First-principles data

Within SCAN, TaMo2W3 (P4/mmm) is found to have a formation energy from the elements of -0.1 eV atom⁻¹.
AgAlSnTe₂S₂ (C2, monoclinic) was studied in r²SCAN, where its average nearest-neighbor distance around Te (CN = 3) equals 2.725 angstrom and its average nearest-neighbor distance around S (CN = 3) equals 2.445 angstrom.
ScIr₂NiB (P4/mmm, tetragonal) was studied in SevenNet-0 (machine-learned potential), where its formation energy from the elements equals -0.6 eV atom⁻¹.
Within r2SCAN+D3(BJ), ZrMoS₄ (Pm, monoclinic) (remark: without LO-TO splitting) is found to have a highest-frequency Γ mode without LO–TO splitting of 391 cm^-1.
Within AM05, hexagonal WC (P-6m2) (remark: without LO-TO splitting) is found to have a highest-frequency Γ mode without LO–TO splitting of 639 cm^-1.
Li₃Nb₃FeOs₂Sn₃ (Imm2, orthorhombic) was studied in mBEEF, where its average volume per atom equals 15 Å3/atom.
Within GGA-PBEsol, Zr2AlSb3 (P-4m2) is found to have a ρλ figure of merit for basal-plane transport of 15.93 10⁻¹⁶ Ω m², a bulk resistivity × MFP, c direction of 126.2 10⁻¹⁶ Ω m², a Voigt-Reuss-Hill Poisson ratio ν_VRH of 0.220, an isotropic aggregate VP of 5.180 km/s, a S-wave velocity of the polycrystalline material of 3.104 km/s and a Debye temperature from elastic constants of 364.8 K.
Ga₄AlP₃As₂ (Imm2, orthorhombic) was studied in AM05, where its calculated Eg^dir equals 1.286 eV.
Within HSE, L12 Mn₃Ge (Pm3̄m, cubic) (biaxially strained by -1% in the (001) plane) (remark: doubtful) is found to have a lowest zone-centre optic mode frequency (negative when imaginary) of 151.4 cm^-1.
Within PET-OMat-S (machine-learned potential), Cs2Al2P2S (C2/m) (+2% biaxial strain in the (001) plane) is found to have a ΔE vs. the undeformed cell of 4.791 meV/atom and a mean in-plane stress (negative in compression) of 1.296 GPa.
Within r²SCAN, Pb₇C₃ (Imm2, orthorhombic) is found to have an average volume per atom of 26 Å3/atom.
YRh₂NiB (P4/mmm, tetragonal) (-2% strain applied along the [100] axis) was studied in r²SCAN, where its N(E) within ~0.2 eV of EF equals 0.066 states/eV per atom, its ΔE vs. the undeformed cell equals 5.292 meV/atom and its uniaxial stress (tension positive) equals -6.167 GPa.
Hf₂Ag (I4/mmm, tetragonal) (lattice parameters set to Ti₂Ag values) was studied in BEEF-vdW, where its N(E) within ~0.2 eV of EF equals 0.672 states/eV per atom and its mean Fermi speed equals 4.279 10⁵ m/s.
Within GGA-PBEsol, LiKO (R3m) (remark: without LO-TO splitting) is found to have a highest-frequency Γ mode without LO–TO splitting of 470 cm^-1.
ZnZr₃ (P6̄m2, hexagonal) was studied in PET-OMat-S (machine-learned potential), where its G_VRH equals 21.21 GPa, its modulus of elasticity (Hill average) equals 58.42 GPa, its elastic stiffness coefficient c11 equals 99.94 GPa, its elastic stiffness coefficient c12 equals 60.70 GPa, its elastic stiffness coefficient c13 equals 69.11 GPa and its elastic stiffness coefficient c33 equals 122.2 GPa.
SrSnF₆ (P312, trigonal) ([112̄0]–[11̄00] shear strain: +5.4%) was studied in GGA-PBEsol (remark: without LO-TO splitting), where its highest-frequency Γ mode without LO–TO splitting equals 570 cm^-1.
Within HSE, CaPbC₄N₄S₄ (C2, monoclinic) is found to have an average volume per atom of 19 Å3/atom.
Within DFT-LDA, Ti8PbGe3 (Imm2) (at 7.5 GPa) is found to have a N(E) within ~0.4 eV of EF of 0.826 states/eV per atom.
Y2S (P4/nmm) (on the lattice of Sc2S) was studied in r²SCAN (remark: doubtful: two programs disagree under PBEsol), where its bulk resistivity × MFP, c direction equals 27.49 10⁻¹⁶ Ω m².
half-Heusler MgCuSb (lattice parameters set to MgRhSb values) was studied in HSE, where its N(E) within ~0.2 eV of EF equals 0.088 states/eV per atom.
Within PET-OMAD-S (machine-learned potential), V₃MoSi₂ (Cmmm, orthorhombic) is found to have a lowest zone-centre optic mode frequency (negative when imaginary) of 136.9 cm^-1.
Ag₂AlBS₄ (I4̄, tetragonal) was studied in r²SCAN (remark: without LO-TO splitting), where its highest-frequency Γ mode without LO–TO splitting equals 603 cm^-1.
V₄GaSiC₂ (P6̄m2, hexagonal) was studied in GGA-PBEsol (remark: without LO-TO splitting), where its highest-frequency Γ mode without LO–TO splitting equals 711 cm^-1.
CoNiTe₂O₂ (P4mm, tetragonal) (biaxially strained by -1.2% in the (001) plane) was studied in PBEsol+SOC, where its calculated energy band gap equals 0.0 eV.
stannite Cu2HgSnSe4 (I-42m) (+1.5% shear strain between [001] and [110]) was studied in GGA-PBEsol, where its ΔE vs. the undeformed cell equals 0.514 meV/atom and its shear stress equals 0.450 GPa.
Within DFT-LDA, NiSnF₆ (R3̄, rhombohedral) (-2% strain applied along the [0001] axis) is found to have an average volume per atom of 12 Å3/atom. Experiment gives unstrained NiSnF6 (R-3) a volume of 13.18 Å³/atom (diffraction).
Within HSE, NbCrCo (Imma, orthorhombic) (P = 12 GPa) is found to have a N(E) within ~0.2 eV of EF of 0.616 states/eV per atom.
Within WC, Sc₂RhZn (P4/mmm, tetragonal) is found to have a N(E) within ~0.2 eV of EF of 0.642 states/eV per atom.
Cu₂ZnSnSe₃Te (Cm, monoclinic) (biaxially strained by +1.2% in the (001) plane) was studied in DFT-LDA, where its N(E) within ~0.2 eV of EF equals 0.107 states/eV per atom.
Within HSE, NiSn₂Pb₂ (Immm, orthorhombic) (remark: doubtful: the cell and its end members may not have kept one structure) is found to have an alloy formation enthalpy from the I4/mmm parent compounds NiSn₄ and NiPb₄ of -2.360 meV/atom.
Within HSE, V₂Ir₃Ga (P4/mmm, tetragonal) (remark: without LO-TO splitting) is found to have a highest-frequency Γ mode without LO–TO splitting of 340 cm^-1.
Within PET-OMat-S+D3(BJ) (machine-learned potential), Na₄Ag₂Br₃Cl₃ (Amm2, orthorhombic) is found to have a S-wave velocity of the polycrystalline material of 1.867 km/s and a Debye temperature from elastic constants of 218.3 K.